Calculated properties

MgSiN2 [P3m1, No. 156] | PET-OMAD-S (machine-learned potential) | Voigt–Reuss–Hill shear modulus 84.92 GPa | Young's modulus E in the Hill approximation 215.8 GPa | C11 294.2 GPa | C12 111.7 GPa | C13 69.98 GPa | C33 320.5 GPa [measured: MgSiN2 (Pna21): shear modulus 113 GPa (powder), Young's modulus 281 GPa (powder)]
Al2V3N [P4132, No. 213], in the unit cell of V3Ga2N | TPSS | mean density of states in a window of roughly ±0.4 eV centred on E_F 0.568 states/eV per atom
Cd2SrSb2 [P-3m1, No. 164], (10-10) biaxial strain, ε = +0.75% | PET-OMat-S (machine-learned potential) | elastic strain energy 0.707 meV per atom | direction-averaged in-plane stress σ_ip (positive for tension) 0.483 GPa
Ga3AgCr5 [P63/mcm, No. 193] | DFT-PBE | total magnetic moment per atom 0.6 μ_B/atom
HfO2 [P42/nmc, No. 137] | GW (G₀W₀@PBE) | computed band gap 6.1 eV [measured: HfO2 (phase not stated): band gap 5.68 eV]
Y3CF5 [P-62m, No. 189], pressure: 2 GPa | DFT-r2SCAN | computed direct gap E_g,dir 1.547 eV
TaCoNi2Al2 [Amm2] | AM05 | mean density of states in a window of roughly ±0.2 eV centred on E_F 0.570 states/eV per atom
GeS2 [Ibam] | SCAN | computed band gap 2.2 eV [measured: GeS2 (amorphous, glass): optical gap 3.2 eV (approximate)]
PdSeO4 [C2/c, No. 15], shear strain of +3.6% between the [100] and [010] directions | DFT-PBEsol (remark: doubtful) | conduction-band effective mass 2.68 m₀
Hg3CdSTe3 [Pmm2, No. 25], under uniaxial strain of +2.25% in the [100] direction | DFT-PBE | longest Te–X distance (X = first-shell neighbor) 2.903 Å | average Poisson strain -0.764 %
TaTiSi2 [Pmm2, No. 25] | DFT-r2SCAN (remark: doubtful: it includes the strain energy of another functional's geometry) | formation energy from the elements -0.4 eV/atom
ordered Si2.5Ge0.5C2 [R3m, No. 160] | DFT (LDA) | volume 12 Å3/atom
TaSi3Ge4 [Amm2] | revPBE | mean density of states in a window of roughly ±0.2 eV centred on E_F 0.339 states/eV per atom
WVO5 [I4mm, No. 107] | PW91 | mean density of states in a window of roughly ±0.2 eV centred on E_F 0.315 states/eV per atom
NiTb4Sb [P4/mcc, No. 124] | DFT-PBE | a-axis lattice constant 7.168 Å | lattice parameter c 6.289 Å
InS [C2/m] | vdW-DF-cx (remark: without LO-TO splitting) | top zone-centre optical mode 288 cm-1 [measured: InS (Pnnm): highest zone-centre phonon 317.6 cm⁻¹ (single crystal, 300 K, Raman scattering)]
ZrTiO4 [P-4m2], at 6 GPa | mBJ (remark: doubtful) | hole conductivity effective mass (directional harmonic mean) 1.429 m₀
MoPb2O5 [C2/m, No. 12], uniaxial ε_[010] = +2%, ε_⊥ = 0 | LAK | conduction-band effective mass 1.08 m₀
MoW2Nb [P4mm, No. 99] | DFT-PBEsol | a-axis lattice constant 3.172 Å | lattice parameter c 6.361 Å | ρ 14.44 g/cm³ | mean nearest-neighbour distance 2.740 Å
Pb5Sn2Si [P3m1, No. 156] | rSCAN | mean density of states in a window of roughly ±0.2 eV centred on E_F 0.220 states/eV per atom
In4PAs2Sb [Pmm2] | PBE+D3(BJ) (remark: doubtful: it includes the strain energy of another functional's geometry) | formation energy from the elements -0.1 eV/atom
TiNbSi4 [C2/m, No. 12], (001) biaxial strain, ε = -0.75% | DFT-r2SCAN | mean density of states in a window of roughly ±0.4 eV centred on E_F 0.361 states/eV per atom | elastic strain energy 1.417 meV per atom | direction-averaged in-plane stress σ_ip (positive for tension) -1.974 GPa
Sn3Cu2Au [P-3m1, No. 164] | DFT-PBE | volume 21 Å3/atom
zinc-blende AgCl | revPBE | computed direct gap E_g,dir 1.301 eV [measured: AgCl (Fm-3m): smallest direct gap 5.15 eV (single crystal, direct transition at zone centre)]
CoMo2 [Fm-3m, No. 225], pressure: 8 GPa | AM05 | computed band gap 0.0 eV
In2CO [R-3m] | MACE-MPA-0 (machine-learned potential) | volume 14 Å3/atom
Sn2HfSiO8 [C2/m, No. 12] | DFT-r2SCAN | computed direct gap E_g,dir 3.180 eV
MgSnO2, freestanding sheet, strained +1% along both in-plane axes | GLLB-SC (remark: doubtful) | hole conductivity effective mass (directional harmonic mean) 1.348 m₀
B1 HfN, under uniaxial strain of -3% in the [001] direction | DFT-PBE | wavenumber of the lowest-lying optical phonon at the Brillouin zone centre (negative if imaginary) 469.9 cm-1
CuMnSb [I-4m2], +2% uniaxial strain along [001] | DFT-PBE | total magnetic moment per atom 0.0 μ_B/atom
ordered Sc0.6In0.4N [I4/mmm, No. 139] | DFT-PBE | a-axis lattice constant 3.244 Å | lattice parameter c 23.15 Å | ρ 5.924 g/cm³ | mean nearest-neighbour distance 2.260 Å | minimum distance from Sc to its nearest neighbors 2.209 Å | longest Sc–X distance (X = first-shell neighbor) 2.331 Å
VN [P63mc, No. 186], (0001) biaxial strain, ε = +0.5% | SCAN | volume 11 Å3/atom [measured: unstrained VN (Fm-3m): volume 8.77 Å³/atom (diffraction)]